| Compound | Symmetry | Method | Atomic volume [Å^3/atom] | measured |
|---|---|---|---|---|
| BaPt4Ge4 | I4/m | r2SCAN meta-GGA | 20.2 | - |
| CdMnH2Cl8 | C2/m | r2SCAN+U+rVV10 | 21.8 | - |
| FeGe2RuSr | I-4m2, No. 119 | r2SCAN meta-GGA | 18.8 | - |
| Ac$_{3}$AlVS$_{7}$ | P6$_{3}$ | r2SCAN meta-GGA | 24.6 | - |
| Sr2SnSe3 | C2/c | r2SCAN+rVV10 | 29.6 | - |
| YIr$_{3}$P | I4mm | r2SCAN meta-GGA | 16.6 | - |
| Sc$_{6}$CoRh$_{5}$ | Cmmm | r2SCAN meta-GGA | 16.4 | - |
| K$_{2}$Zn$_{5}$As$_{4}$ | Cmcm | r2SCAN meta-GGA | 21.5 | volume = 21.57 Å³/atom (173 K, diffraction) |
| Ba$_{3}$CuPaS$_{6}$ | Cc | r2SCAN+rVV10 | 27.5 | - |
| Cs$_{4}$AmO$_{5}$ | I4 | r2SCAN meta-GGA | 23.8 | - |
| K$_{2}$ScUSe$_{4}$ | P2/m | r2SCAN+rVV10 | 28.0 | - |
| RbCoTc$_{2}$O$_{8}$ | P-3 | r2SCAN+U | 16.4 | - |
| NbNi$_{15}$Si$_{4}$ | P4/mmm | r2SCAN meta-GGA | 10.7 | - |
| V2RuIr | Cmcm | r2SCAN meta-GGA | 13.6 | - |
| Lu$_{2}$Cu(SO$_{4}$)$_{2}$(TeO$_{3}$)$_{2}$ | P-1 | r2SCAN meta-GGA | 14.1 | volume = 13.99 Å³/atom (298 K, diffraction) |
| Ra2PBr | R-3m | r2SCAN+rVV10 | 40.3 | - |
| NbVMo$_{4}$ | P4/mmm | r2SCAN meta-GGA | 15.6 | - |
| O4OsRb | I41/a, No. 88 | r2SCAN meta-GGA | 18.9 | - |
| C$_{14}$H$_{11}$NO$_{3}$S | P-1 | r2SCAN+rVV10 | 9.8 | - |
| SrLaZn$_{4}$ | Pmmm | r2SCAN meta-GGA | 24.0 | - |
| Ba$_{2}$Pt$_{8}$As | Amm2 | r2SCAN meta-GGA | 19.8 | - |
| Pd$_{4}$Zn$_{2}$GaSn | P4/mmm | r2SCAN meta-GGA | 15.1 | - |
| PaNF | R-3m | r2SCAN meta-GGA | 14.5 | - |
| BaSr3Pt2 | C2/m | r2SCAN+rVV10 | 39.4 | - |
| YTiSb | I4/mmm | r2SCAN meta-GGA | 23.9 | - |
| cubic KCdF$_{3}$ | Pm-3m | r2SCAN meta-GGA | 16.9 | KCdF3 (Pnma): volume = 16.13 Å³/atom (diffraction) |
| Rb2Pd2US4 | C2/m | r2SCAN meta-GGA | 24.2 | - |
| AlNb3(AsO4)6 | R3 | r2SCAN meta-GGA | 15.0 | - |
| Cu5CdBr12 | C2/m | r2SCAN+U+rVV10 | 25.5 | - |
| Ca$_{2}$Pd$_{3}$ | Immm | r2SCAN meta-GGA | 20.9 | - |
| Ba2PdPt3Bi4 | P-4m2 | r2SCAN+rVV10 | 26.0 | - |
| Li2UTe3 | C2/m | r2SCAN+rVV10 | 28.1 | - |